Calculated properties

With DFT (LDA), we obtain for hexagonal zirconium nitride (ZrN) (P6₃/mmc) an atomic volume of 11.6 Å³ per atom. Measurements on ZrN (Fm-3m) find a volume of 11.99 Å³/atom (diffraction).
With DFT (LDA), we obtain for cubic perovskite barium titanate ((001) biaxial strain, ε = +2%) an atomic volume of 12.6 Å³ per atom. When unstrained BaTiO3 (Pm-3m) is measured, the volume is 12.87 Å³/atom (diffraction).